DFT results

PBE predicts that the (11-20) surface of TiCrC2 [R-3m] (5.9 Å film) (remark: doubtful) has a workfunction of 4.02 eV.
PBEsol predicts that the (001) surface of rock-salt NbC [Fm-3m] (9.0 Å film) has a workfunction of 3.54 eV. When NbC (Fm-3m) is measured, the work function is 4.1 eV.
revPBE gives a (001)-oriented surface of B1 hafnium(III) nitride (thickness t = 13.6 Å) a workfunction of 1.83 eV. Measurements on HfN (Fm-3m) find a work function of 3.7 eV.
PBE predicts that a (10-10)-oriented surface of hexagonal Y2In [P63/mmc, #194] (thickness t = 13.8 Å) has a workfunction of 3.00 eV.
revTPSS predicts that a neutral Ga-on-Se antisite in a sheet of Ga2SeS (32-atom cell) (remark: doubtful) has a workfunction of 5.16 eV.
BLYP predicts that a (001)-oriented surface of cubic ReSTe [F-43m, #216] (thickness t = 5.1 Å) has a workfunction of 4.45 eV.
PBE gives As_S in a sheet of TiSSe (dopant: As, 8.33%) a workfunction of 5.64 eV.
r2SCAN+D4 predicts that a 2D sheet of monoclinic As4P3I3 [Cm, #8] (4 monolayers) (remark: doubtful) has a workfunction of 4.91 eV.
r²SCAN predicts that a (0001)-oriented surface of beta-moly disilicide (thickness t = 8.8 Å) has a workfunction of 4.08 eV. Experiment gives MoSi2 (I4/mmm) a work function of 4.73 eV.
r²SCAN predicts that a (100)-oriented surface of tetragonal CaCo2P2 [I4/mmm, #139] (thickness t = 3.8 Å) (remark: doubtful) has a workfunction of 3.96 eV.
revPBE predicts that a (010)-oriented surface of orthorhombic molybdenum diphosphide (MoP2) [Cmc21, #36] (thickness t = 5.6 Å) has a workfunction of 4.82 eV.
PBE+D3(BJ) gives a 2D sheet of monoclinic TiSn2Se6 [C2/m, #12] (2 monolayers) a workfunction of 5.65 eV.